DFT results

Formula  Symmetry  Case  measured  Method  Remark  Result
tetragonal Hf4ZrC5  I4/mmm  -1.5% isotropic strain within the (001) plane  -  DFT-PBE  -  density of states within about 0.2 eV of the Fermi level 0.138 states/eV per atom; energy relative to the unstrained cell 10.67 meV/atom; mean in-plane stress, positive in tension -9.170 GPa
tetragonal B3AsSb2  I-4m2  -  -  DFT-PBE  -  theoretical smallest direct gap 0.779 eV
cubic hafnium oxide  -  -  HfO2 (monoclinic, P21/c): smallest direct gap = 5.61 eV (powder, 300 K, diffuse reflectance)  DFT-HSE06  -  theoretical smallest direct gap 5.431 eV
rhombohedral HfGe5N8  R-3m  -  -  DFT (LDA)  -  electron effective mass 0.21 m_e
cubic La3Tl  Pm-3m  +1.2% isotropic strain within the (001) plane  -  rev-vdW-DF2  -  density of states within about 0.2 eV of the Fermi level 1.313 states/eV per atom; mean Fermi velocity 2.917 10⁵ m/s
trigonal HfMoN2  P-3m1  -  -  DFT-PBE  -  lowest optical phonon at the zone centre (negative if imaginary) 147.1 cm⁻¹
In3AlGa2Se6  -  atomically thin sheet, +2.4% equibiaxial in-plane strain  -  GLLB-SC  -  hole mass (harmonic mean over directions) 2.389 m_e
monoclinic GaAlAsP  Cm  -  -  LAK  -  hole mass (harmonic mean over directions) 0.378 m_e
Cd4SiS6  Cc  +4.5% shear strain between [010] and [001]  -  PET-OMat-S (machine-learned potential)  -  energy relative to the unstrained cell 2.868 meV/atom; shear stress 0.827 GPa
TiNI (titanium nitride iodide)  -  atomically thin sheet, +1% uniaxial strain along the shortest lattice vector  -  MS2  -  electron affinity 5.37 eV
trigonal PdPtTe2  P-3m1  -  -  DFT-PBE  -  formation energy -0.29 eV/atom
monoclinic Ta5WN3  Cm  -1% isotropic strain within the (100) plane  -  DFT-r2SCAN  -  density of states within about 0.2 eV of the Fermi level 0.409 states/eV per atom; energy relative to the unstrained cell 4.609 meV/atom; mean in-plane stress, positive in tension -5.727 GPa
cubic PbTaO3  Pm-3m  -  -  SCAN  without LO-TO splitting  highest zone-center phonon 551 cm-1
monoclinic Pb4SnS2Te3  C2/m  +1% isotropic strain within the (001) plane  -  DFT-PBEsol  -  volume 30.3 Å³/atom
NaMgF3  Pnma  +1.5% uniaxial strain along [100]  -  DFT-r2SCAN  -  theoretical smallest direct gap 7.928 eV
VO  R-3m  -0.5% uniaxial strain along [0001]  -  mBJ  -  magnetic moment 0.00 μB/atom
orthorhombic Mn2IrSi2  Pnnm  -  -  DFT-PBE  -  formation energy -0.25 eV/atom
tetragonal MoCu  P4/mmm  -  -  DFT-PBE  -  elastic Debye temperature 330.7 K
tetragonal TaWN2  P4/mmm  -  -  DFT-PBEsol  -  density of states within about 0.2 eV of the Fermi level 0.520 states/eV per atom
WMoSSe3  P3m1  +2% uniaxial strain along [11-20], other dimensions held  -  GFN1-xTB (tight binding)  -  theoretical band gap 0.69 eV
C54-titanium disilicide  -  -  -  DFT-PBEsol  -  longest distance from Si to its first shell of neighbours 2.771 Å
trigonal Y2InN3  P-3m1  under 15 GPa  -  DFT-r2SCAN  without LO-TO splitting  highest zone-center phonon 626 cm-1
galena (lead sulfide)  -  +2.25% isotropic strain within the (001) plane  unstrained PbS (Fm-3m): band gap = 0.41 eV (direct)  revPBE  -  theoretical band gap 0.66 eV
monoclinic Hg3S2Se  C2  +2% isotropic strain within the (001) plane  -  PBE+D3(BJ)  -  longest distance from S to its first shell of neighbours 2.414 Å; strain normal to the (001) plane -1.332 %